- trigonal HgZn₂S₂Te (space group P3m1): Stillinger-Weber (force field) lowest optical phonon at the zone centre (negative if imaginary) 27.62 cm⁻¹
- LiO (space group P-62m): r2SCAN lowest optical phonon at the zone centre (negative if imaginary) 106.7 cm⁻¹, mean lattice thermal conductivity at 300 K 7.940 W/(m K), lattice thermal conductivity across the c axis at 300 K 6.803 W/(m K), lattice thermal conductivity along the c axis at 300 K 10.21 W/(m K), mean lattice thermal conductivity at 300 K with a single isotope of each element 7.976 W/(m K)
- BaNiZnAl2 (space group I4mm): HSE06 lowest optical phonon at the zone centre (negative if imaginary) 91.19 cm⁻¹
- rhombohedral Ir₄P₄Te₃S (space group R3): HSE06 lowest optical phonon at the zone centre (negative if imaginary) 110.3 cm⁻¹
- A15 vanadium-gallium, under biaxial strain of +3% in the (001) plane, other dimensions fixed: r2SCAN lowest optical phonon at the zone centre (negative if imaginary) 15.60 cm⁻¹
- tetragonal HfPdCuSn₂ (space group I4̄m2): vdW-DF-cx lowest optical phonon at the zone centre (negative if imaginary) 58.71 cm⁻¹
- tetragonal AlYSn₂ (space group I4/mmm): PBEsol lowest optical phonon at the zone centre (negative if imaginary) 86.93 cm⁻¹, resistivity from phonons at 300 K (in the basal plane) 13.66 μΩ cm, resistivity from phonons at 300 K (along c) 19.84 μΩ cm, electron-phonon coupling constant λ 0.432, electrons' mean free path at 300 K 9.864 nm
- orthorhombic CN (space group Pnnm), -1% uniaxial strain parallel to [010]: MACE-MPA-0+D3(BJ) (machine-learned potential) lowest optical phonon at the zone centre (negative if imaginary) 282.5 cm⁻¹
- trigonal Li₆NI₃ (space group P3̄m1): MACE-MPA-0 (machine-learned potential) lowest optical phonon at the zone centre (negative if imaginary) 42.34 cm⁻¹
- Ba2CuAuO4 (space group P4/mmm), -3% biaxial strain in the (100) plane, other dimensions held: HSE06 lowest optical phonon at the zone centre (negative if imaginary) 77.30 cm⁻¹
- CdCu2GeTeSe3 (space group Cm), on the lattice of MgCu2GeTeSe3: PBEsol lowest optical phonon at the zone centre (negative if imaginary) 40.97 cm⁻¹
- calcium oxide, +1.8% [110]/[001] shear strain: r2SCAN lowest optical phonon at the zone centre (negative if imaginary) 282.6 cm⁻¹, mean electronic relative permittivity 3.523, long-wavelength refractive index (mean over directions) 1.877; vs expt.: unstrained CaO (Fm-3m): refractive index = 1.837 (at 600 nm); unstrained CaO (rocksalt, Fm-3m): electronic permittivity = 3.33
- SiSSe (space group Ima2): rVV10 (remark: doubtful: it relaxed to a cell whose proportions differ from the given one's by over 8%) lowest optical phonon at the zone centre (negative if imaginary) 66.02 cm⁻¹
- trigonal InGaPAs (space group P3m1), under biaxial strain of +1.6% in the (101̄0) plane, other dimensions fixed: PBEsol lowest optical phonon at the zone centre (negative if imaginary) 33.81 cm⁻¹
- trigonal InSbSSe₂ (space group P3m1): PET-OMAD-S+D3(BJ) (machine-learned potential) lowest optical phonon at the zone centre (negative if imaginary) 47.97 cm⁻¹
- trigonal B₂NP (space group P3m1), at 8 GPa: PBEsol lowest optical phonon at the zone centre (negative if imaginary) 262.3 cm⁻¹
- orthorhombic MgCd₂S₃ (space group Immm): PBEsol lowest optical phonon at the zone centre (negative if imaginary) 77.58 cm⁻¹, mean lattice thermal conductivity at 300 K 3.041 W/(m K), mean lattice thermal conductivity at 300 K with a single isotope of each element 3.053 W/(m K)
- rhombohedral TiMoS₄ (space group R3m): rVV10 lowest optical phonon at the zone centre (negative if imaginary) 30.96 cm⁻¹
- trigonal Hf₃SSe₂Te₃ (space group P3m1): rVV10 lowest optical phonon at the zone centre (negative if imaginary) 17.68 cm⁻¹
- orthorhombic AgNi₅ (space group Pmmm): MACE-MPA-0 (machine-learned potential) lowest optical phonon at the zone centre (negative if imaginary) 97.91 cm⁻¹
- orthorhombic In₄NAs₃ (space group Amm2), under biaxial strain of -0.75% in the (001) plane: r2SCAN lowest optical phonon at the zone centre (negative if imaginary) 38.45 cm⁻¹
- tetragonal V₂Te (space group P4/nmm): LDA lowest optical phonon at the zone centre (negative if imaginary) 25.32 cm⁻¹
- tetragonal AlB₂As₃ (space group I4̄m2), at 2.5 GPa: r2SCAN lowest optical phonon at the zone centre (negative if imaginary) 110.0 cm⁻¹, mean lattice thermal conductivity at 300 K 102.2 W/(m K), lattice thermal conductivity across the c axis at 300 K 118.3 W/(m K), mean lattice thermal conductivity at 300 K with a single isotope of each element 104.3 W/(m K)
- tetragonal bismuth oxyselenide (space group I4/mmm), +4.5% [001]/[110] shear strain: PET-MAD-S 1.6 (machine-learned potential) lowest optical phonon at the zone centre (negative if imaginary) 42.97 cm⁻¹